Simulation summary

When PbF2 (space group Fm-3m) is calculated with r2SCAN, the Poisson's ratio (Hill average) is 0.357, the longitudinal speed of sound in a polycrystal is 3.767 km/s, the transverse speed of sound in a polycrystal is 1.777 km/s and the elastic Debye temperature is 230.3 K. Measurements on it find a Poisson's ratio of 0.333 (fluorite, single crystal, 300 K, Hill average of single-crystal constants, ultrasonic pulse), a longitudinal speed of sound of 3.43 km/s (fluorite, polycrystal), a transverse speed of sound of 1.7 km/s (fluorite, single crystal, 298 K, Hill average of single-crystal constants, resonance) and a Debye temperature of 218.8 K (fluorite, 298 K, from elastic constants, from room-temperature elastic constants, Hill average, resonance).
We ran PBEsol on BaMgAu2Zn2 (space group P-3m1) and found that its Poisson's ratio (Hill average) is 0.332, its longitudinal speed of sound in a polycrystal is 3.307 km/s, its transverse speed of sound in a polycrystal is 1.660 km/s and its elastic Debye temperature is 198.2 K.
When Cr3Si-type Mo$_{3}$Pt is calculated with PET-OMAD-S (machine-learned potential), the Poisson's ratio (Hill average) is 0.338, the longitudinal speed of sound in a polycrystal is 5.503 km/s, the transverse speed of sound in a polycrystal is 2.725 km/s and the elastic Debye temperature is 367.6 K.
When vanadium (space group Pm-3n) is calculated with PBEsol, the Poisson's ratio (Hill average) is 0.417, the longitudinal speed of sound in a polycrystal is 6.158 km/s, the transverse speed of sound in a polycrystal is 2.326 km/s and the elastic Debye temperature is 332.3 K. Measurements on V (Im-3m) find a Poisson's ratio of 0.36 (293 K). Measurements on V (bcc, Im-3m) find a longitudinal speed of sound of 6000 m/s and a transverse speed of sound of 2.756 km/s (polycrystal, powder-sintered, textured). Measurements on V (phase not stated) find a Debye temperature of 380 K (low temperature limit).
When WMnRuAl (space group F-43m) is calculated with HSE06, the Poisson's ratio (Hill average) is 0.252, the longitudinal speed of sound in a polycrystal is 6.566 km/s, the transverse speed of sound in a polycrystal is 3.783 km/s and the elastic Debye temperature is 528.7 K.
We ran PBEsol on rock-salt BaO (space group Fm-3m) and found that its Poisson's ratio (Hill average) is 0.293, its longitudinal speed of sound in a polycrystal is 4.566 km/s, its transverse speed of sound in a polycrystal is 2.473 km/s and its elastic Debye temperature is 299.3 K. As measured, it has a Poisson's ratio of 0.297 (isotropic average of measured elastic constants), a longitudinal speed of sound of 4.528 km/s (rock salt, 296 K, adiabatic, Hill average of single-crystal constants, ultrasonic pulse), a transverse speed of sound of 2.43 km/s (rock salt, polycrystal) and a Debye temperature of 320 K.
When TiIrRhCu (space group Pmmm) is calculated with PBEsol, the Poisson's ratio (Hill average) is 0.308, the longitudinal speed of sound in a polycrystal is 5.564 km/s, the transverse speed of sound in a polycrystal is 2.929 km/s and the elastic Debye temperature is 411.0 K.
We ran r2SCAN on SrScIr$_{4}$ (space group F-43m) and found that its Poisson's ratio (Hill average) is 0.379, its longitudinal speed of sound in a polycrystal is 4.342 km/s, its transverse speed of sound in a polycrystal is 1.919 km/s and its elastic Debye temperature is 247.2 K.